DFT results

Q: What does DFT (PBEsol) give for trigonal Ta2Ti (P-3m1)?
A: The volume per atom is 17 A^3/atom.

Task: estimate the DFT (r2SCAN) result for the 15R-SZn (11-20) surface (R3m) (7.6 Å thick layer).
Answer: electron affinity 3.2 eV
Measurements on SZn (phase not stated) find an electron affinity of 3.9 eV (300 K).

Task: estimate the DFT (r2SCAN) result for the (111) surface of Au (Fm-3m) (9.6 Å film) (remark: doubtful: it includes the strain energy of another functional's geometry).
Answer: surface formation energy 0.9 J/m²
Experimentally, Au (Fm-3m) has a mean surface energy of 1.37 J/m² (measurement temperature uncertain).

Task: estimate the DFT (PBE) result for a neutral vacant Cu site in tetragonal AsCuSiZr (P4/nmm) (32-site supercell).
Answer: near-Fermi-level density of states (DOS, window half-width ≈ 0.4 eV) 0.190 states/eV per atom

Q: What does DFT (r2SCAN) give for an atomically thin sheet of orthorhombic PdS2 (2-layer slab)?
A: The ionization potential (IP) is 5.3 eV.

Q: What does DFT (PBEsol) give for the (11-20) surface of Be2YTaSi2 (P-3m1) (3.7 Å film)?
A: The near-Fermi-level density of states (DOS, window half-width ≈ 0.2 eV) is 0.809 states/eV per atom.

Task: estimate the optB88-vdW result for bcc Fe (Im-3m).
Answer: near-Fermi-level density of states (DOS, window half-width ≈ 0.4 eV) 0.923 states/eV per atom, spin polarization around the Fermi energy 32.38 %, Voigt–Reuss–Hill shear modulus 67.50 GPa, E_Hill 183.4 GPa, elastic modulus C11 297.2 GPa and elastic modulus C12 174.9 GPa
Experimentally, Fe (Im-3m) has a shear modulus of 78 GPa (polycrystal, 300 K), a Young's modulus of 206 GPa (293 K), a C11 of 230 GPa (single crystal, 300 K) and a C12 of 135 GPa (single crystal, 293 K).

Q: What does hybrid DFT (HSE06) give for the hexagonal O2Ti (11-20) surface (P6222) (12.4 Å thick layer)?
A: The ionization potential (IP) is 8.3 eV.
As measured, O2Ti (anatase, I41/amd) has an ionisation energy of 7.3 eV (valence band maximum relative to vacuum).